Simulation summary

[HSE06@PBE] gallium aluminum phosphide Ga7AlP8 (P-4m2, No. 115), -1.2% biaxial strain in the (001) plane: computed smallest direct gap = 2.287 eV
[PBE] Fe-Pt-Ni compound FePtNi2 (C2/m, No. 12): mean distance from the Fe site to its 12 nearest neighbours = 2.598 Å
[MS2] Hg (mercury) (P6/mmm, No. 191): volume = 23.8 Å³/atom; vs experiment: Hg (P21/c): volume = 45.13 Å³/atom (diffraction)
[PET-OMat-S (machine-learned potential)] magnesium yttrium carbide MgY2C2 (P-6m2, No. 187) (remark: without LO-TO splitting): highest zone-center phonon frequency = 477 cm-1